With r²SCANh, we obtain for BaRe2O8·H2O in P-1 an optical permittivity ε_opt of 2.74, a lowest optical phonon frequency at Γ of 20 1/cm and a highest phonon frequency at Γ with the non-analytical term correction of 3701 1/cm.
Calculations on Co3Fe2Mn in P4/mmm with r²SCAN+DMFT at 600 K with a fixed double counting, paramagnetic, with an assumed rate for phonons yield a DMFT resistivity at 600 K of 101 μΩ-cm and a thermoelectric power calculated within DMFT at 600 K of 7.7 μV K⁻¹.
With r2SCAN, we obtain for a (131)-oriented surface of Pt5Mn in Cmmm a work function Φ of 5.3 eV.
With r2SCAN, we obtain for a (301)-oriented surface of IrMnO4 in I41md (remark: may be polar) a surface formation energy of 1.7 J/m2.
Calculations on InScO3 in P63cm (temperature: 300) with HSE06 yield a lattice thermal conductivity (LTC) along the highest-LTC direction, HSE06-BTE, 300 K of 3.39 W/(m K), a mean phonon thermal conductivity κph at 300 K for isotopically pure material (Boltzmann transport, HSE06) of 2.52 W/(m K), a relative weight of the four-phonon channel in the scattering of phonons that carry heat, from HSE06-based Boltzmann transport at 300 K of 11.2 %, a κ-weighted median phonon MFP (HSE06, BTE, 300 K) of 17.1 nm, an a-axis lattice thermal conductivity at 300 K (BTE, HSE06) of 2.07 W/(m K) and a lattice thermal conductivity along the b axis at 300 K from the Boltzmann transport equation with HSE06 of 2.07 W/(m K).
With TASK, we obtain for SnBa2Se2S2 in Ama2 a theoretical band gap of 3.2 eV.
With Meep, on r²SCAN with the gap of HSE06, we obtain for YAl3N4 in Cm a metalens zone efficiency at 365 nm of 75.9 %.
Calculations on RbSbBrF3 in P-1 with r²SCAN+rVV10 yield a volume per atom of 22 Å³ per atom. Measurements on it find a volume of 22.29 Å³/atom (diffraction).